Calculated properties

According to r2SCAN meta-GGA, hexagonal YbCdSn [P-62m, hexagonal] has a theoretical band gap of 0.00 eV. As measured, it has a band gap of 0 eV (a metal, no gap). According to rigid-ion Morse (force field), orthorhombic BaNiO2 (1 0 0) [Cmcm, orthorhombic] (thickness t = 11.3 Å) has a surface formation energy of 1.55 J m⁻². According to HSE06 hybrid DFT, Y incorporated on the Zr sublattice (Y_Zr) (next to 12 Cr, 3 Ta and 1 Zr) in monoclinic Zr3TaCr8 [Cm, monoclinic] (1 out of 9) has a density of electronic states g(E) within roughly 0.4 eV on either side of the Fermi level of 0.456 states/eV per atom. At the r2SCAN meta-GGA level, Y9ZrIn6 [P1] (middle pair) shows a density of electronic states g(E) within roughly 0.4 eV on either side of the Fermi level of 0.844 states/eV per atom and a defect pairing energy (negative when pairing is favourable) of 0.607 eV. According to HSE06 hybrid DFT, N incorporated on the O sublattice (N_O) in orthorhombic Rb2PdO2 [Immm, orthorhombic] (1 out of 14) has a theoretical max. energy gap near EF of 2.140 eV, a theoretical energy separation between the highest filled and lowest empty states of 2.140 eV, a net spin magnetisation per cell of 1 Bohr magnetons and a largest single-site spin moment (m_max) of 0.593 Bohr magnetons. According to HSE03+SOC, cubic HgTl (1 1 0) [Pm-3m, cubic] (thickness t = 10.6 Å) (remark: doubtful) has a density of electronic states g(E) within roughly 0.2 eV on either side of the Fermi level of 0.494 states/eV per atom. At the MACE-MPA-0 (machine-learned potential) level, MnNiCu2 [I4/mmm] shows a bulk modulus K of 149 GPa. At the DFT (PBEsol) level, As incorporated on the Si sublattice (As_Si) in ThSi2-type yttrium disilicide [I4_1/amd, tetragonal] (1 out of 20) shows a ΔE_sub of 0.15 eV. According to r2SCAN meta-GGA, a neutral Mn vacancy (V_Mn) in tetragonal MnRhAsO [P4/nmm, tetragonal] (32 atoms per supercell, pure elements as reference) has an energy of formation of 1.39 eV. At the WC level, orthorhombic MgCdZn3Te5 (1 0 0) [Imm2, orthorhombic] (thickness t = 8.8 Å) shows an ionization potential (IP) of 5.30 eV. According to DFT (PBEsol), the (100) surface of TiPtAu [P4/nmm] (10.1 Å film) has a WF of 4.38 eV. At the HSE06 hybrid DFT level, wolframite-type gallium niobate (0 1 0) (thickness t = 11.1 Å) shows an ionization potential (IP) of 8.44 eV.